| Formula | Space group | Case | Method | Remark | Result | experiment |
|---|---|---|---|---|---|---|
| NaHS | Aem2 | on the lattice of AgHS | r2SCAN+D3(BJ) | - | average electron effective mass 0.38 m_e | - |
| SrMoF6 | Fm-3m | - | DFT (r2SCAN) | - | average DOS within approximately ±0.2 eV of the Fermi level 0.979 states/eV per atom; spin polarization around the Fermi energy 100 %; largest single-site spin moment (m_max) 1.301 Bohr magnetons | - |
| Hf2ZrMoO8 | P-42m | - | DFT (LDA) | - | average electron effective mass 1.74 m_e | - |
| InSe | C2/m | - | HSE06+D3 | - | average volume per atom 28.2 A^3/atom | - |
| Mg2LaRh | Cmcm | - | DFT (r2SCAN) | doubtful: it relaxed to a cell whose proportions differ from the given one's by over 8% | average DOS within approximately ±0.2 eV of the Fermi level 0.681 states/eV per atom | - |
| Sc4CoCu3 | P4/mmm | - | r2SCAN+rVV10 | - | average volume per atom 16.5 A^3/atom | - |
| rock-salt InAs | Fm-3m | - | DFT (r2SCAN) | without LO-TO splitting | highest optical phonon frequency at Γ 114 cm-1 | InAs (F-43m): highest zone-centre phonon = 215 cm⁻¹ (polycrystal, far-infrared reflectivity) |
| Ti6Ga2N | Fm-3m | - | DFT (r2SCAN) | - | ΔHf -0.75 eV atom⁻¹ | - |
| ordered Mg0.25Zn0.75S | P-43m | - | PET-MAD-S 1.6+D3(BJ) (machine-learned potential) | - | Hill shear modulus 29.45 GPa; Young's modulus E in the Hill approximation 77.87 GPa; elastic tensor component C11 96.19 GPa; elastic tensor component C12 61.41 GPa; elastic tensor component C44 41.91 GPa; ν_VRH 0.322 | - |
| Ta3VS6Se2 | P3m1 | - | DFT (LDA) | - | net spin moment 0.07 μB per atom | - |
| rhombohedral LaFeO3 | R-3c | -2% uniaxial strain along [11-20] | SevenNet-0 (machine-learned potential) | doubtful | average volume per atom 12.4 A^3/atom | unstrained LaFeO3 (Pnma): volume = 12.11 Å³/atom (diffraction) |
| FeRh4AuGa2 | P4/mmm | +3% (001) biaxial strain, out-of-plane dimension fixed | hybrid DFT (HSE06) | - | net spin moment 0.70 μB per atom | - |